MgHgC4N4S4 [I-4] by TM (remark: doubtful: it relaxed to a cell whose proportions differ from the given one's by over 8%) => calculated smallest direct gap 2.676 eV
BaPb2F6 [Immm], at 10 GPa by r²SCAN => longest distance from Pb to its first shell of neighbours 2.493 Å, change in volume -10.29 %
rhombohedral CoHfNiSi$_{3}$ [#160], at p = 2 GPa by PET-OMat-S (machine-learned potential) (remark: without LO-TO splitting) => highest zone-center phonon 343 cm-1
monoclinic C$_{2}$F$_{4}$S$_{2}$ [#14] by LDA (remark: doubtful: it includes the strain energy of another functional's geometry) => formation energy -1.06 eV/atom
tetragonal tricalcium aluminate [#139] by r2SCAN+D3(BJ) (remark: without LO-TO splitting) => highest zone-center phonon 787 cm-1
tetragonal AuCaGe$_{2}$Pd [#119] by r²SCAN => volume 19.6 Å³/atom
Cu3Al3SiSe8 [P-4] by PBEsol => elastic constant C13 50.19 GPa, elastic constant C33 83.24 GPa, elastic constant C44 40.43 GPa, Poisson's ratio (Hill average) 0.295, longitudinal speed of sound in a polycrystal 4.524 km/s, transverse speed of sound in a polycrystal 2.439 km/s
LaYO3 [P-3m1], +2% uniaxial strain along [0001], other dimensions held by PBEsol => energy relative to the unstrained cell 2.460 meV/atom, uniaxial stress, positive in tension 3.005 GPa
monoclinic BeCd$_{3}$STe$_{3}$ [#8] by PET-OMat-S (machine-learned potential) (remark: without LO-TO splitting) => highest zone-center phonon 493 cm-1
orthorhombic AgBaPdSr [#38], -2% equibiaxial strain in (001) by r2SCAN+SOC => volume 30.7 Å³/atom
CsCl-type InRh [#221] by BEEF-vdW => volume 17.2 Å³/atom [expt.: volume = 16.32 Å³/atom (diffraction)]
tetragonal InMg$_{9}$Sn$_{2}$ [#123] by HSE06 => calculated band gap 0.00 eV